First-principles data

rhombohedral MgLaAg2 (R-3m, No. 166) by LDA => energy of formation -0.28 eV per atom
orthorhombic Ru2RhAl3 (Cmmm, No. 65) by BLYP => density of states within about 0.2 eV of the Fermi level 0.680 states/eV per atom
w-BN (P6_3mc, No. 186), -1.2% uniaxial strain parallel to [1-100] by BLYP => volume 6.1 Å³ per atom [observed: unstrained BN (F-43m): volume = 5.91 Å³/atom (diffraction)]
cubic BaCaAuP (F-43m, No. 216) by PET-OMAD-S (machine-learned potential) => bulk modulus 49 GPa